- TaMoO$_{4}$ (100) [Cmmm, orthorhombic], 6.9 Å film: PBEsol surface formation energy 1.10 J/m2
- Sc2Ti2N3 [P-1], O substituting for N (next to 4 Sc and 2 Ti), 1 in 15: r²SCAN lattice constant a 3.122 Å, b 5.280 Å, c 5.489 Å, mean distance between the dopant and its 6 nearest neighbours 2.217 Å, relative change in mean atomic volume -0.222 %
- Zr2Pt2Ga [C2/c], (100) surface, 17.7 Å film: HSE06 theoretical band gap 0.00 eV
- BNbO$_{4}$ [F$\bar{4}$3m, cubic], P on the O site, 1 in 16: optB86b-vdW total spin magnetic moment of the cell 1 μ_B, largest atomic spin magnetic moment 0.333 μ_B
- Li$_{2}$BaMnV$_{2}$O$_{8}$ [P$\bar{3}$, trigonal], neutral O vacancy (4-fold site), 42-atom cell, from the pure elements: PBEsol E$_{f}$ 5.44 eV
- In3AlO6 [P-6m2]: PBEsol (remark: without LO-TO splitting) top zone-centre optical mode 733 cm^-1
- SrIn$_{5}$ [P6/mmm, hexagonal], neutral Sr on the In site (14-fold site), 36-atom cell, Sr-rich: HSE06 (remark: doubtful: it includes the strain energy of another functional's geometry) E$_{f}$ -1.37 eV
- Zr$_{3}$Ir (101) [I$\bar{4}$2m, tetragonal], 12.5 Å film: HSE06 theoretical band gap 0.00 eV; vs experiment: bulk Zr3Ir (I-42m): band gap 0 eV (a metal, no gap)
- monoclinic ZrO$_{2}$, Na on the Zr site, 1 in 8: r²SCAN energy of substitution 12.13 eV
- MgLa$_{2}$N$_{2}$ (100) [I4/mmm, tetragonal], 9.3 Å film: r²SCAN+SOC electron work function 2.50 eV
- Zr$_{2}$GaN [P6$_{3}$/mmc, hexagonal], neutral native Ga interstitial, 32-atom cell: r²SCAN DOS near E$_{F}$ (about ±0.4 eV) 0.360 states/eV per atom
- AsSeCl [C2/m]: HSE12 theoretical E$_{g}$ (direct) 1.967 eV, orientationally averaged effective hole mass (harmonic average) 0.808 mₑ
- Y$_{2}$RhSi$_{2}$ [C2/m, monoclinic], neutral Y on the Rh site, 30-atom cell: vdW-DF-cx DOS near E$_{F}$ (about ±0.4 eV) 0.647 states/eV per atom
- Sc$_{2}$AlN$_{3}$ [P2$_{1}$/m, monoclinic]: MS0 (remark: doubtful) average electron effective mass 0.34 mₑ
- CsScCdBr6 [P312]: PBEsol lattice constant a 6.988 Å, c 8.043 Å, ρ$_{calc}$ 3.758 g/cc, mean NN distance 2.759 Å, minimum atomic pair distance r$_{min}$ 2.642 Å
- AgAlS$_{2}$ [R$\bar{3}$m, rhombohedral]: optB88-vdW+U theoretical largest E$_{g}$ near the Fermi energy 1.777 eV, theoretical HOMO-LUMO energy gap ΔE$_{HL}$ 1.777 eV; vs experiment: AgAlS2 (I-42d): band gap 3.13 eV (single crystal, room-temperature gap)
- Fe3Al [Fm-3m]: r²SCAN DOS near E$_{F}$ (about ±0.4 eV) 0.758 states/eV per atom, spin polarization P close to the Fermi level -55.73 %, largest atomic spin magnetic moment 2.666 μ_B; vs experiment: ordered moment 2.14 μB (ordered bcc, for Fe, Fe site with eight Fe neighbours)
- Sr$_{3}$MnN$_{3}$ (0001) [P6$_{3}$/m, hexagonal], 5.2 Å film: PBEsol surface formation energy 0.63 J/m2
- SnHgS2 [P3m1], As substituting for S (site 1 of 2), 1 in 18: r²SCAN theoretical largest E$_{g}$ near the Fermi energy 0.570 eV, theoretical HOMO-LUMO energy gap ΔE$_{HL}$ 0.000 eV
- CaP [P$\bar{6}$2m, hexagonal], Te on the P site (site 1 of 2), 1 in 18: HSE06 theoretical largest E$_{g}$ near the Fermi energy 0.432 eV, theoretical HOMO-LUMO energy gap ΔE$_{HL}$ 0.000 eV
- Cd$_{3}$PI$_{3}$ [Pm, monoclinic], Si on the P site, 1 in 4: HSE06 theoretical largest E$_{g}$ near the Fermi energy 0.853 eV, theoretical HOMO-LUMO energy gap ΔE$_{HL}$ 0.590 eV, total spin magnetic moment of the cell 1 μ_B, largest atomic spin magnetic moment 0.254 μ_B
- Ti$_{4}$C$_{3}$Bi (11$\bar{2}$0) [R$\bar{3}$m, rhombohedral], 7.9 Å film: HSE12 theoretical band gap 0.00 eV
- ZrTiTe$_{3}$ (010) [P2$_{1}$/m, monoclinic], 3.8 Å film: r²SCAN+D3(BJ)-ATM ionization potential 4.74 eV
- TiRuRhZn [P4mm], (110) surface, 6.5 Å film: PBEsol surface formation energy 2.33 J/m2